Calculated properties

Cs₅Cl₃Br₂ [Cmmm], +1% [010] uniaxial strain | PBEsol | distance from chlorine to the furthest atom in its first coordination sphere: 3.618 Å | avg. transverse strain ε_T: -0.259 %
GaAlBN₃ [Cm] | r2SCAN+D3(BJ) | conduction-band effective mass: 0.62 m₀
ZrGeSi₄N₈ [I4̄] | GFN1-xTB (tight binding) | C33: 199.2 GPa | C44: 76.20 GPa | Voigt-Reuss-Hill Poisson ratio ν_VRH: 0.368 | aggregate compressional wave velocity V_P: 7.753 km/s | v_t (polycrystal): 3.544 km/s | Debye temperature from elastic constants: 531.2 K
Zn8S7Se [P3m1], -0.75% biaxial strain in the (0001) plane | Stillinger-Weber (force field) | volume per atom: 20.0 Å³ per atom
Sc₂GaAlO₆ [R3] | PBE (remark: doubtful) | reciprocal of the direction-averaged inverse hole effective mass: 1.289 m₀
TaMoIn6 [P4/mmm] | SevenNet-l3i5 (machine-learned potential) (remark: without LO-TO splitting) | highest phonon wavenumber at q = 0 (without LO–TO splitting): 148 cm-1
Hf4ZrN5 [I4/m], -1.6% biaxial strain in the (001) plane | r2SCAN | calculated VBM–CBM gap: 0.00 eV
Na2Li2TeSe [R3m] | r2SCAN | reciprocal of the direction-averaged inverse hole effective mass: 0.675 m₀
Ba₂NbSnO₆ [P4/mmm], at p = 12 GPa | PBEsol | N(E_F): 0.425 states/eV per atom
BeZn₃Te₄ [Cm], +3% [001] uniaxial strain | PBE | a: 14.87 Å | b: 8.482 Å | unit-cell edge length c: 7.629 Å | calculated density: 5.285 g/cm^3 | ⟨d_NN⟩: 2.569 Å | minimum first-shell coordination distance d_min of Zn: 2.657 Å
IrNiCu₄Ga₄ [P4mm] | PBEsol | calculated density: 10.15 g/cm^3 | ⟨d_NN⟩: 2.535 Å | a: 3.038 Å | unit-cell edge length c: 13.89 Å | average distance from the Ir site to its 14 nearest neighbors: 2.787 Å
Mg₃Pb₃S₄Se₂ [Cm] | WC | conduction-band effective mass: 0.30 m₀
AlN (aluminium nitride) [Fm3̄m], at p = 10 GPa | PW91 | volume per atom: 8.2 Å³ per atom [experimental value: AlN (P63mc) at ambient pressure: volume 10.43 Å³/atom (diffraction)]
K2AgMnF6 [Fm-3m] | PBE | magnetic moment per atom: 0.40 μB per atom
wurtzite SiGe, +1.5% biaxial strain parallel to (0001) | revPBE | calculated VBM–CBM gap: 0.26 eV [experimental value: Si0.5Ge0.5 (alloy, amorphous): optical gap 1.43 eV (film, hydrogenated a-Si,Ge:H, about 50 at.% Ge, magnetron sputtered, Tauc plot)]
Hf₂Si₃C₅ [R3m] | PET-MAD-S 1.6 (machine-learned potential) | G_VRH: 74.72 GPa | E_Hill: 196.0 GPa | C11: 325.0 GPa | C12: 88.34 GPa | C13: 94.45 GPa | C33: 357.0 GPa